DFT results

## Tl2LiMnH6 (#164)
MS-B86bl results
computed energy gap: 0.20 eV

## Cs3H2F (#65)
LDA results
computed energy gap: 2.09 eV

## Sc4RuCu2Zn (#166), lattice parameters set to Sc4RuPd2Zn values
HSEsol results
computed energy gap: 0.00 eV

## LiNbO3-type magnesium titanate, biaxial ε∥ = -1%, (0001) plane
HSE results
computed energy gap: 5.18 eV
measured: unstrained MgTiO3 (R-3): band gap 3.7 eV (298 K)

## FeSe (iron selenide) (#194)
HSEsol results
computed energy gap: 0.00 eV

## ordered PbZr0.5Ti0.5N2 (#99), lattice parameters set to Ba2ZrTiN4 values
HSE results
computed energy gap: 1.00 eV

## MnIr4CuCd2 (P4/mmm)
GAM results
computed energy gap: 0.00 eV

## Lu2Te3 (lutetium(III) telluride) (#166)
PBE0 results
computed energy gap: 2.25 eV

## SrAuSn3 (#107)
SCAN+rVV10 results
computed energy gap: 0.00 eV

## ordered Hf1.5Zr0.5OTe (#156)
HSE results
computed energy gap: 0.00 eV

## CaSe (calcium selenide) (#221)
GLLB-SC results
computed energy gap: 2.31 eV
measured: CaSe (Fm-3m): band gap 3.85 eV

## Sc2FeAl4Si2 (I4/mmm)
HSEsol results
computed energy gap: 0.00 eV